First-principles data

## HgBr2 (P3m1)
hybrid DFT (HSE06) results
computed E_g^dir: 2.673 eV
measured: HgBr2 (Cmc21): band gap = 3.5 eV (end member of Hg(BrxI1-x)2)

## SiTe (silicon monotelluride) (Cmc21, orthorhombic)
hybrid DFT (HSE06) results
computed E_g^dir: 1.103 eV

## Zr2MgIn (Pmmm)
DFT-PBEsol results
room-temperature resistivity: 25.0 μΩ-cm

## ZnCd4SSe4 (Imm2, orthorhombic)
DFT-PBEsol results
atomic volume: 26.2 Å³/atom

## Ca2AgZn3 (R-3m, rhombohedral)
MACE-MPA-0 (machine-learned potential) results
formation energy from the elements: -0.27 eV atom⁻¹

## Y2SiTe (I41/amd, tetragonal)
SCAN+rVV10 results
D(E) averaged from about 0.2 eV below to about 0.2 eV above E_F: 0.135 states/eV per atom

## Ca3VO4 (P2/c, monoclinic)
TM results
largest atomic spin magnetic moment: 2.400 Bohr magnetons

## CuMnAs (P4/nmm, tetragonal), -1% biaxial strain in the (001) plane
hybrid DFT (HSE06) results
remark: not the ground state; doubtful: it relaxed to a cell whose proportions differ from the given one's by over 8%
D(E) averaged from about 0.2 eV below to about 0.2 eV above E_F: 0.166 states/eV per atom
spin polarization P close to the Fermi level: -2.02 %
largest atomic spin magnetic moment: 4.536 Bohr magnetons
strain energy per atom: 1.291 meV per atom
direction-averaged in-plane stress σ_ip (positive for tension): -1.366 GPa
measured: CuMnAs (tetragonal Cu2Sb type, P4/nmm): ordered moment = 3.6 μB (film, for Mn, 300 K, neutron diffraction)

## YZn2Ge (P4/mmm, tetragonal), +0.8% biaxial strain in the (001) plane
AM05 results
D(E) averaged from about 0.2 eV below to about 0.2 eV above E_F: 0.289 states/eV per atom
average electron speed at the Fermi level: 8.933 10⁵ m/s
strain energy per atom: 1.374 meV per atom
direction-averaged in-plane stress σ_ip (positive for tension): 1.512 GPa

## Cu2InAlO4 (P2/m, monoclinic)
DD-PBE0 results
computed band gap: 2.78 eV

## Zr4Ta4Se3S (I4mm)
vdW-DF3-opt2 results
D(E) averaged from about 0.4 eV below to about 0.4 eV above E_F: 0.540 states/eV per atom

## Ti4CuGa (I422, tetragonal)
DFT (LDA) results
D(E) averaged from about 0.2 eV below to about 0.2 eV above E_F: 1.367 states/eV per atom

## SnSi7 (P-4m2, tetragonal), +2.4% biaxial strain in the (001) plane
hybrid DFT (HSE06) results
computed band gap: 0.69 eV

## Ga5P2Sb3 (Imm2)
DFT (r2SCAN) results
computed E_g^dir: 0.476 eV
measured: GaP0.40Sb0.60 (alloy, zinc blende, F-43m): band gap = 1.04 eV (film, 300 K, spectroscopic ellipsometry)

## AlPt (Pmma, orthorhombic), on the lattice of CoPt
hybrid DFT (HSE06) results
computed band gap: 0.00 eV
measured: unstrained AlPt (cubic chiral B20 (FeSi type), P213): band gap = 0 eV (metallic, no gap)

## BaMgAu2Al2 (P-3m1, trigonal)
MACE-MPA-0 (machine-learned potential) results
frequency of the lowest Γ-point optical mode (negative values denote imaginary frequencies): 53.62 1/cm